Computed values

Sr2RuAlO6 (Fm-3m) / HSE06 (remark: not the ground state) / a-axis length 7.686 angstrom / density 5.840 g/cm3 / average nearest-neighbor distance ⟨dNN⟩ 2.073 angstrom / shortest Al–neighbor distance in the first coordination shell 1.908 angstrom / longest Al–neighbour distance in the first coordination sphere 1.908 angstrom
orthorhombic Cu2SiTe3 (No. 44), 2 GPa / r²SCAN / a-axis length 4.186 angstrom / b 12.38 angstrom / lattice constant c 5.841 angstrom / density 5.905 g/cm3 / average nearest-neighbor distance ⟨dNN⟩ 2.514 angstrom / mean distance d_avg of the 4 nearest atoms from the Si site 2.561 angstrom; vs expt.: Cu2SiTe3 (cubic or tetragonal) at ambient pressure: density = 5.47 g/cm³ (300 K)
Rb3OsS4 (I4/mmm) / r²SCAN / a-axis length 7.909 angstrom / lattice constant c 7.609 angstrom / density 4.011 g/cm3 / average nearest-neighbor distance ⟨dNN⟩ 2.685 angstrom
MoSSe, free-standing 2D crystal / r²SCAN / a-axis length 3.250 angstrom / average nearest-neighbor distance ⟨dNN⟩ 2.451 angstrom / separation of the outermost nuclei along the surface normal 3.209 angstrom
trigonal Rb2LiCrI6 (No. 164) / GGA-PBEsol / a-axis length 7.880 angstrom / lattice constant c 6.874 angstrom / density 4.453 g/cm3 / average nearest-neighbor distance ⟨dNN⟩ 2.953 angstrom / shortest Li–neighbor distance in the first coordination shell 2.890 angstrom / longest Li–neighbour distance in the first coordination sphere 2.890 angstrom
cubic Cu7In (No. 225) / r²SCAN / a-axis length 7.405 angstrom / density 9.155 g/cm3 / average nearest-neighbor distance ⟨dNN⟩ 2.618 angstrom
1T-TiSe2 (No. 164), under uniaxial strain of -0.75% in the [11-20] direction / r2SCAN+D3(BJ) / a-axis length 3.535 angstrom / lattice constant c 6.039 angstrom / density 5.253 g/cm3 / average nearest-neighbor distance ⟨dNN⟩ 2.542 angstrom / shortest Se–neighbor distance in the first coordination shell 2.542 angstrom / longest Se–neighbour distance in the first coordination sphere 2.548 angstrom; vs expt.: unstrained TiSe2 (C6 (CdI2 type), P-3m1): a = 3.537, c = 6 Å (298 K); unstrained TiSe2 (hexagonal, P-3m1): density = 5.26 g/cm³
tetragonal YSc4Ir5 (No. 123), +1.6% biaxial strain parallel to (001) / r²SCAN (remark: doubtful: the k-mesh, or the interpolation on it, may be too coarse) / a-axis length 3.229 angstrom / lattice constant c 16.88 angstrom / shortest Y–neighbor distance in the first coordination shell 2.983 angstrom / longest Y–neighbour distance in the first coordination sphere 3.502 angstrom / strain perpendicular to the (001) plane -1.163 %
thortveitite-type In2Ge2O7 (C2/m), -2.4% biaxial strain in the (100) plane / HSE06 / a-axis length 6.813 angstrom / b 8.634 angstrom / lattice constant c 4.831 angstrom / density 5.809 g/cm3 / strain perpendicular to the (100) plane 2.332 %; vs expt.: In2Ge2O7 (C2/m): a = 6.647, b = 8.773, c = 4.918 Å (300 K, X-ray diffraction, on the paper's own axes)
orthorhombic Ti3Ag3Au (No. 65) / GGA-PBEsol / a-axis length 4.686 angstrom / b 20.90 angstrom / lattice constant c 4.687 angstrom / density 9.609 g/cm3 / average nearest-neighbor distance ⟨dNN⟩ 2.748 angstrom / shortest Au–neighbor distance in the first coordination shell 2.734 angstrom
orthorhombic V3GaN (No. 63) / r²SCAN / a-axis length 2.965 angstrom / b 10.14 angstrom / lattice constant c 7.819 angstrom / density 6.687 g/cm3 / average nearest-neighbor distance ⟨dNN⟩ 2.103 angstrom
cubic PdGa (No. 221) / r²SCAN / a-axis length 3.078 angstrom / density 10.03 g/cm3 / average nearest-neighbor distance ⟨dNN⟩ 2.665 angstrom
rhombohedral In2CoNiSn2 (No. 160) / r²SCAN / a-axis length 4.350 angstrom / lattice constant c 21.34 angstrom / density 8.331 g/cm3 / average nearest-neighbor distance ⟨dNN⟩ 2.653 angstrom / shortest Ni–neighbor distance in the first coordination shell 2.669 angstrom / longest Ni–neighbour distance in the first coordination sphere 2.694 angstrom
tetragonal MgPbP2 (No. 122) / HSE06 / a-axis length 5.952 angstrom / lattice constant c 11.84 angstrom / density 4.649 g/cm3 / average nearest-neighbor distance ⟨dNN⟩ 2.559 angstrom / shortest Pb–neighbor distance in the first coordination shell 2.599 angstrom / longest Pb–neighbour distance in the first coordination sphere 2.599 angstrom
tetragonal Ag2CuSbTe4 (No. 121) / r²SCAN / a-axis length 6.233 angstrom / lattice constant c 12.88 angstrom / density 6.049 g/cm3 / average nearest-neighbor distance ⟨dNN⟩ 2.655 angstrom
monoclinic ThSnTe3 (No. 11) / r²SCAN / a-axis length 8.797 angstrom / b 4.399 angstrom / lattice constant c 9.639 angstrom / density 7.009 g/cm3 / average nearest-neighbor distance ⟨dNN⟩ 3.089 angstrom / cell angle beta (conventional cell) 111.3 °
orthorhombic Ru3Ir4Co (No. 38), under uniaxial strain of +1.5% in the [100] direction / r²SCAN / a-axis length 3.840 angstrom / b 7.545 angstrom / lattice constant c 7.530 angstrom / density 17.22 g/cm3 / average nearest-neighbor distance ⟨dNN⟩ 2.631 angstrom / shortest Co–neighbor distance in the first coordination shell 2.649 angstrom
Mo2O2ICl7 (P1), -0.75% biaxial strain in the (100) plane / r2SCAN+rVV10 / a-axis length 6.298 angstrom / b 6.448 angstrom / lattice constant c 7.876 angstrom / density 3.475 g/cm3 / average nearest-neighbor distance ⟨dNN⟩ 2.131 angstrom / shortest O–neighbor distance in the first coordination shell 1.703 angstrom
cubic Fr2AgCl6 (No. 225), 3 GPa / r²SCAN / a-axis length 9.908 angstrom / density 5.235 g/cm3 / average nearest-neighbor distance ⟨dNN⟩ 2.666 angstrom / shortest Cl–neighbor distance in the first coordination shell 2.427 angstrom / longest Cl–neighbour distance in the first coordination sphere 2.427 angstrom / volume change -13.48 %
tetragonal Ba2BiVN4 (No. 99), 4 GPa / r²SCAN / a-axis length 4.026 angstrom / lattice constant c 8.536 angstrom / density 7.088 g/cm3 / average nearest-neighbor distance ⟨dNN⟩ 2.200 angstrom / shortest Bi–neighbor distance in the first coordination shell 2.264 angstrom / longest Bi–neighbour distance in the first coordination sphere 2.376 angstrom
tetragonal AuCu2Ag (No. 123) / GGA-PBEsol / a-axis length 3.977 angstrom / lattice constant c 3.569 angstrom / density 12.71 g/cm3 / average nearest-neighbor distance ⟨dNN⟩ 2.672 angstrom
rhombohedral C5N4 (No. 161), 2 GPa / HSE06+D3 / a-axis length 8.492 angstrom / lattice constant c 11.15 angstrom / density 1.661 g/cm3 / average nearest-neighbor distance ⟨dNN⟩ 1.183 angstrom / shortest N–neighbor distance in the first coordination shell 1.145 angstrom / longest N–neighbour distance in the first coordination sphere 1.147 angstrom; vs expt.: C5N4 (R3c) at ambient pressure: a = 9.062, c = 11.625 Å
hexagonal Mn3Ge (No. 194) / GGA-PBEsol / a-axis length 5.085 angstrom / lattice constant c 4.108 angstrom / density 8.571 g/cm3 / average nearest-neighbor distance ⟨dNN⟩ 2.478 angstrom / shortest Ge–neighbor distance in the first coordination shell 2.543 angstrom / longest Ge–neighbour distance in the first coordination sphere 2.554 angstrom; vs expt.: a = 5.36, c = 4.32 Å (hexagonal DO19)
MgAg2GeTe4 (Fmm2) / HSE06 / a-axis length 8.953 angstrom / b 8.958 angstrom / lattice constant c 12.79 angstrom / density 5.329 g/cm3 / average nearest-neighbor distance ⟨dNN⟩ 2.682 angstrom
trigonal VPt3Se4Te4 (No. 156), FM / r2SCAN+D3(BJ) / a-axis length 3.831 angstrom / lattice constant c 21.68 angstrom / density 8.811 g/cm3 / average nearest-neighbor distance ⟨dNN⟩ 2.608 angstrom
orthorhombic Nb2WMo4 (No. 42), under uniaxial strain of +3.6% in the [010] direction / r²SCAN / a-axis length 3.174 angstrom / b 4.686 angstrom / lattice constant c 31.04 angstrom / density 10.84 g/cm3 / average nearest-neighbor distance ⟨dNN⟩ 2.709 angstrom / shortest W–neighbor distance in the first coordination shell 2.688 angstrom
Nb3WMo4 (P4/mmm) / r²SCAN / a-axis length 3.201 angstrom / lattice constant c 12.83 angstrom / density 10.69 g/cm3 / average nearest-neighbor distance ⟨dNN⟩ 2.765 angstrom
trigonal Hf2SnV2Se10 (No. 164) / r2SCAN+rVV10 / a-axis length 3.671 angstrom / lattice constant c 30.30 angstrom / density 6.421 g/cm3 / average nearest-neighbor distance ⟨dNN⟩ 2.614 angstrom
orthorhombic Co7Ag (No. 42), +1% biaxial strain parallel to (001) / GGA-PBEsol / a-axis length 5.064 angstrom / b 8.201 angstrom / lattice constant c 8.673 angstrom / density 9.596 g/cm3 / average nearest-neighbor distance ⟨dNN⟩ 2.455 angstrom / shortest Ag–neighbor distance in the first coordination shell 2.495 angstrom
monoclinic Cd2Hg3S2Te3 (No. 8) / r²SCAN / a-axis length 23.21 angstrom / b 4.461 angstrom / lattice constant c 6.259 angstrom / density 6.772 g/cm3 / average nearest-neighbor distance ⟨dNN⟩ 2.673 angstrom / cell angle beta (conventional cell) 105.5 °
hcp Ar (P63/mmc), at 1 GPa / HSE06+D3 / a-axis length 3.650 angstrom / lattice constant c 5.958 angstrom / density 1.931 g/cm3 / average nearest-neighbor distance ⟨dNN⟩ 3.649 angstrom / shortest Ar–neighbor distance in the first coordination shell 3.649 angstrom / longest Ar–neighbour distance in the first coordination sphere 3.650 angstrom; vs expt.: Ar (fcc, Fm-3m) at ambient pressure: density = 1.65 g/cm³; Ar (β (hcp, Mg type), P63/mmc) at ambient pressure: a = 3.76, c = 6.141 Å
hexagonal Ti3Co2Al3 (No. 189) / r²SCAN / a-axis length 6.743 angstrom / lattice constant c 2.940 angstrom / density 4.912 g/cm3 / average nearest-neighbor distance ⟨dNN⟩ 2.553 angstrom